Simulation summary

AlB2-type CrB2 in P6/mmm
functional: r2SCAN meta-GGA
net magnetization: 0.67 μB/atom

HoGa₂ (holmium digallide) in Fd3̄m, in the HoAl₂ lattice
functional: PBEsol+SOC
net magnetization: 1.16 μB/atom

Ce2FeGe4 in Amm2
functional: DFT (PBEsol)
net magnetization: 0.13 μB/atom

Co₃CuAl₂ in P3m1, pressurized to 6 GPa
functional: optB86b-vdW
net magnetization: 0.30 μB/atom

CoPd₂Zn in P4mm, +1.5% biaxial strain in (001), no Poisson relaxation
functional: HSE06 hybrid DFT
net magnetization: 0.61 μB/atom

EuNi2In2 in C2/m
functional: r2SCAN meta-GGA
net magnetization: 1.39 μB/atom

Ni7Au2 in P-31m
functional: PBEsol+SOC
net magnetization: 0.43 μB/atom

RhFeNi₂O₆ in R3, R3 configuration, 75% heteroatomic pairs
functional: DFT (PBEsol)
remark: doubtful: two programs disagree under PBEsol
net magnetization: 0.19 μB/atom

Fe₂InSi in P4/mmm, ferromagnetic (100) planes stacked antiferromagnetically
functional: HISS
net magnetization: 0.00 μB/atom

double perovskite barium ferromolybdate in Fm3̄m, -2.4% (110) biaxial strain
functional: r2SCAN meta-GGA
net magnetization: 0.40 μB/atom
experiment: unstrained Ba2FeMoO6 (Fm-3m): saturation moment per atom 0.36 μB (powder, SQUID magnetometry)

UGeSe in I4/mmm, uniaxial strain ∥ [001]: +1.5%, transverse dimensions constant
functional: PBEsol+SOC
remark: doubtful
net magnetization: 0.45 μB/atom

La₂Fe₂O₃S₂ in I4/mmm, ferromagnetic (101) planes stacked antiferromagnetically
functional: MVS
net magnetization: 0.00 μB/atom

Co₅Pd₂ in C2/m, in the Co₅Ni₂ lattice
functional: N12
net magnetization: 1.21 μB/atom

MnFeCoNi in R3m, +1.5% (0001) biaxial strain
functional: r2SCAN meta-GGA
net magnetization: 2.09 μB/atom
experiment: unstrained MnFeCoNi (fcc, Fm-3m): saturation moment per atom 0.19 μB (as-cast, not at 0 K)

FeCuSe₃ in R3̄
functional: rev-vdW-DF2
net magnetization: 0.00 μB/atom

MgV₂O₅ in Cmcm, -1.2% strain applied along the [001] axis
functional: DFT (PBEsol)
net magnetization: 0.25 μB/atom

URuAl₅ in P4/mmm
functional: HSEsol
remark: not the ground state
net magnetization: 0.30 μB/atom

CoRh₄ in I4/m, in the IrRh₄ lattice
functional: SCAN
net magnetization: 0.75 μB/atom

Fe₂Ga₃ in P3̄m1
functional: HSE06 hybrid DFT
net magnetization: 0.95 μB/atom

MnRh2S4 in Fd-3m
functional: HSE06 hybrid DFT
net magnetization: 0.00 μB/atom

LiRuO3 in P21/c
functional: HSE06 hybrid DFT
remark: doubtful
net magnetization: 0.20 μB/atom

Mn₂FeIr₂CoAl₂ in P4̄m2
functional: TM
net magnetization: 0.88 μB/atom

alpha-oxygen (O)
functional: r2SCAN+D3(BJ)
net magnetization: 1.00 μB/atom

TiCo in Pm3̄m, -1.2% strain applied along the [111] axis
functional: HSE06 hybrid DFT
remark: doubtful
net magnetization: 0.45 μB/atom

CrNiF₆ in R3̄, -3% biaxial strain in (0001), no Poisson relaxation
functional: r2SCAN meta-GGA
net magnetization: 0.00 μB/atom

PtCuF₄ in C2/m, in the PtAgF₄ lattice
functional: DFT (PBEsol)
net magnetization: 0.16 μB/atom

MnCdAl₂ in I4/mmm
functional: DFT-LDA
net magnetization: 0.00 μB/atom

Rb2MgMnF6 in P4/mmm, +1% biaxial strain in the (001) plane
functional: DFT (PBEsol)
remark: not the ground state
net magnetization: 0.50 μB/atom

SmCo₃B₂ in P6/mmm
functional: r2SCAN meta-GGA
net magnetization: 1.03 μB/atom
experiment: saturation moment per atom 0.02 μB

PdFeCl₄ in I4̄, parallel spins
functional: sX-LDA
net magnetization: 0.67 μB/atom

MnRh₅Cu₂ in I4/mmm
functional: r2SCAN+rVV10
net magnetization: 0.32 μB/atom

Mn₄C₂PSe in P6̄m2
functional: r2SCAN+SOC
net magnetization: 1.32 μB/atom